First-principles data

Ir3Ni2Ge2Si3 (Cmmm), using the Co3Ni2Ge2Si3 cell parameters
functional: LDA
N(E) within ~0.2 eV of EF: 0.383 states/eV per atom

ordered Mg0.2Zn0.8O (C2/m)
functional: MACE-MPA-0+D3(BJ) (machine-learned potential)
mean atomic volume: 10 Å3/atom

gallium(II) sulfide (P-6m2), (0001) biaxial strain, ε∥ = +3%, ε⊥ = 0
functional: PBE+D3(BJ)
remark: without LO-TO splitting
highest optical phonon frequency at Γ: 339 cm⁻¹
experimental value: unstrained GaS (layered hexagonal, P63/mmc): highest zone-centre phonon 359 cm⁻¹ (Raman spectroscopy)

tetrataenite (FeNi)
functional: LDA
N(E) within ~0.2 eV of EF: 0.742 states/eV per atom
average Fermi velocity: 3.947 10⁵ m/s
electron spin polarization in an energy window around EF: -13.87 %
largest local spin magnetic moment μ_spin: 2.393 μ_B
experimental value: Fe0.5Ni0.5 (alloy, Fm-3m): ordered moment 2.6 μB (for Fe, neutron diffraction and magnetometry)

zinc tin nitride (Pca2_1)
functional: PET-OMAD-S (machine-learned potential)
energy per atom referenced to the Pna21 atomic arrangement: 73.53 meV/atom

ThIrIn (P-62m)
functional: GGA-PBEsol
remark: without LO-TO splitting
highest optical phonon frequency at Γ: 177 cm⁻¹

TaRu2 (Fd-3m)
functional: GGA-PBE
length of lattice vector a: 7.200 Å
mass density: 13.63 g cm⁻³
mean distance to the closest neighbouring atom: 2.692 Å

PbSiGe2 (R3m), using the SnSiGe2 cell parameters
functional: GGA-PBE
N(E) within ~0.2 eV of EF: 0.137 states/eV per atom

Hf2TiS5Se, 2D form
functional: GGA-PBEsol
IP: 5.9 eV

Ge2VSbTe5 (P3m1), under uniaxial strain of +1% in the [11-20] direction, other dimensions fixed
functional: rev-vdW-DF2
mean distance to the closest neighbouring atom: 2.873 Å
shortest center-to-vertex distance in the Ge coordination polyhedron: 2.882 Å
longest Ge bond length in the first coordination shell: 3.103 Å

Pb3Sn2O7 (I4/mmm), at 15 GPa
functional: GGA-PBEsol
mean atomic volume: 13 Å3/atom

AuCu3-type LaPd3, -2% (001) biaxial strain
functional: GGA-PBEsol
lowest zone-centre optic mode frequency (negative when imaginary): 99.68 cm⁻¹

cubic strontium fluoride (Fm-3m), -1.2% (110) biaxial strain
functional: GGA-PBEsol
remark: without LO-TO splitting
highest optical phonon frequency at Γ: 298 cm⁻¹
experimental value: unstrained SrF2 (fluorite, Fm-3m): highest zone-centre phonon 383 cm⁻¹ (300 K)

YScAlInN4 (Cm), +2.4% axial strain in the [001] direction
functional: r²SCAN
mean atomic volume: 12 Å3/atom

ScGa2AlO6 (R-3), R-3 ordering, 0% unlike pairs
functional: LDA
remark: doubtful: it includes the strain energy of another functional's geometry
E_f: -2.9 eV atom⁻¹

ilmenite LN
functional: GGA-PBE
mass density: 4.288 g cm⁻³
mean distance to the closest neighbouring atom: 1.947 Å
length of lattice vector a: 5.243 Å
lattice parameter c: 14.43 Å
minimum nearest-neighbour distance for Nb: 1.893 Å
experimental value: a = 5.212, c = 14.356 Å (diffraction); LiNbO3 (R3c): density 4700 kg/m³ (single crystal, trigonal 3m)

Ga7P4As2Sb (R3m), +0.75% axial strain in the [0001] direction
functional: GGA-PBE
mean atomic volume: 23 Å3/atom

Pb2NiZn7O10 (P3m1)
functional: r²SCAN
net magnetization: 0.1 μB/atom

NaYIr5Cu5 (Cmm2)
functional: GGA-PBE
N(E) within ~0.4 eV of EF: 0.679 states/eV per atom

NbWTi2O8 (Pm), +2.4% (100) biaxial strain
functional: PET-OMat-S (machine-learned potential)
strain energy: 9.110 meV/atom
half-trace of the in-plane stress tensor (compression negative): 5.229 GPa

Pt4GeV (P-6m2), +1.2% (0001) biaxial strain
functional: AM05
net magnetization: 0.2 μB/atom

ordered Hf0.25Zr0.25Ti0.5O2 (P2)
functional: r²SCAN
orientationally averaged effective hole mass (harmonic average): 1.665 m₀

WSiC2 (P3m1)
functional: MACE-MPA-0 (machine-learned potential)
E_f: 0.1 eV atom⁻¹

HfFe6Ga6 (Immm), -1.5% (001) biaxial strain
functional: LDA
length of lattice vector a: 4.790 Å
cell length b: 7.992 Å
lattice parameter c: 8.446 Å
mass density: 9.571 g cm⁻³
mean distance to the closest neighbouring atom: 2.452 Å
shortest center-to-vertex distance in the Fe coordination polyhedron: 2.395 Å